Calculated properties

Within r²SCAN, the (11-20) surface of Ti2Cr2CN3 [R-3m] (4.4 Å film) is found to have a calculated band gap of 0.00 eV. Within HISS, Hf2ZnC [P63/mmc, hexagonal] is found to have a calculated band gap of 0.00 eV. TiNb4C4 [I4/m, tetragonal] was studied in HSE, where its calculated band gap equals 0.00 eV. Within HSE, a film, in (110) orientation, of IrCo2Al (about 7 Å thick, with Cu for the outermost Al) is found to have a calculated band gap of 0.00 eV. Within HSE, In4Al4Se7S [Pm, monoclinic] is found to have a calculated band gap of 1.32 eV. The (11-20) surface plane of TiPdGe [P-6m2, hexagonal] (8.5 Å film) was studied in r²SCAN, where its calculated band gap equals 0.00 eV. The (11-20) surface of CsBr3 [R-3m] (16.0 Å film) was studied in HSE, where its calculated band gap equals 3.09 eV. Within r²SCAN, YLuTa2O8 [I-4, tetragonal] is found to have a calculated band gap of 4.84 eV. Within HSE, the (100) surface of ScSeS [P21] (7.4 Å film) (remark: doubtful: the cells may differ in a second way, such as a distortion that only some of them made, so their differences needn't come from the stated change) is found to have a calculated band gap of 2.13 eV. Within WC, ordered CdS0.75Se0.25 [Cm, monoclinic] is found to have a calculated band gap of 0.77 eV. Within HSE, the (11-20) surface plane of Ti4GaC2As [P-6m2, hexagonal] (7.7 Å film) is found to have a calculated band gap of 0.00 eV. Measurements on Sr3SiO (Pnma) find an optical gap of 0.84 eV (from a Tauc plot for a direct gap, at room temperature, by diffuse reflectance, on a pressed powder). Within HSE, orthorhombic inverse perovskite Sr3SiO is found to have a calculated band gap of 0.78 eV. The (0001) surface of IrCo2Al4 [R-3m] (6.5 Å film) was studied in vdW-DF, where its calculated band gap equals 0.00 eV. Experimentally, Cd0.5Zn0.5S0.5Se0.5 (wurtzite, P63mc) has a band gap of 2.45 eV (film, 300 K, optical transmission). Within HSE, CdZnSSe [Pm, monoclinic] is found to have a calculated band gap of 2.02 eV. Within r2SCAN+D3(BJ), the (010) surface plane of Cs2CaClI3 [Immm, orthorhombic] (15.1 Å film) is found to have a calculated band gap of 4.38 eV. The (001) surface of MgHf5Ir6 [Immm] (19.6 Å film) was studied in GGA-PBEsol, where its calculated band gap equals 0.00 eV.